[DFT-r2SCAN] PdRb₂H₂ in I4/mmm: volume = 23.7 Å³/atom
[DFT (LDA)] ordered PbS₀.₅Se₀.₅(101) slab in P4/nmm, 12.3 Å thick film: electron affinity = 4.12 eV
[DFT-r2SCAN] Al₃GaN₂P₂(11-20) slab in P3m1, 5.2 Å thick film: mean distance to the nearest neighbour = 2.024 Å, distance between the film's outermost nuclei = 4.374 Å, shortest distance between two atoms = 1.796 Å
[DFT-r2SCAN] La4RhGa3 in Pmm2, neutral Rh vacancy, 32-atom cell: mean outward shift of the defect site's first shell of neighbours = 0.074 Å, largest shift of a host atom = 0.200 Å
[DFT-PBEsol] Pd₃Pt₃GeSi₂ in P3, neutral Pt-on-Pd antisite defect, 27-atom host supercell: density of states within about 0.4 eV of the Fermi level = 0.214 states/eV per atom
[DFT-r2SCAN] Al₅Co₆Nb in Cmmm, neutral Co vacancy (next to 6 Al, 6 Co and 2 Nb), pure-element reservoirs, 36-atom supercell (remark: doubtful: it includes the strain energy of another functional's geometry): defect formation energy = 1.37 eV
[DFT (LDA)] La4NiPdN4 in Cmmm: density of states within about 0.4 eV of the Fermi level = 0.352 states/eV per atom
[r2SCAN+SOC] Hf4C2SbAs in P-6m2, Ti substituting for Hf (site 1 of 2), 1 in 16: density of states within about 0.4 eV of the Fermi level = 0.417 states/eV per atom
[rMS-RPBEl] Ir₆TaZr in P4/mmm, neutral Ir vacancy (site 1 of 2), pure-element reservoirs, 32-atom supercell (remark: doubtful: it includes the strain energy of another functional's geometry): defect formation energy = 3.49 eV
[PET-MAD-S 1.6 (machine-learned potential)] CuFrAs in C2/m: bulk modulus = 25 GPa
[PET-MAD-S 1.6 (machine-learned potential)] Pd5Al6 in C2/m: volume = 15.0 Å³/atom
[DFT-PBEsol] AlCuNi₂ in I-4m2: energy of formation = -0.35 eV/atom; vs measured: AlCuNi2 (alloy, Pm-3m): formation enthalpy -155.6 kJ/mol, or -0.4032 eV/atom (high-temperature direct reaction calorimetry)
[DFT-r2SCAN] ordered AlAs₀.₂₅Sb₀.₇₅(11-20) slab in P3m1, 4.3 Å thick film: computed smallest direct gap = 1.991 eV
[DFT-r2SCAN] chalcopyrite cadmium germanium arsenide, Ga-on-Cd substitution, substituted fraction x = 1/8: substitution energy = 0.39 eV
[MACE-MPA-0 (machine-learned potential)] AlAu₃Mn₂ in P4mm: bulk modulus = 106 GPa
[DFT-r2SCAN] CaMn2Bi2 in P21/m (remark: not the ground state): density of states within about 0.4 eV of the Fermi level = 0.391 states/eV per atom, spin polarisation near the Fermi level = 18.73 %, shear modulus (Hill average) = 23.13 GPa, Young's modulus (Hill average) = 59.01 GPa, largest spin moment on one atom = 4.338 μB, Poisson's ratio (Hill average) = 0.276; vs measured: CaMn2Bi2 (trigonal CaAl2Si2-type, P-3m1): ordered moment 3.85 μB (for Mn, neutron diffraction)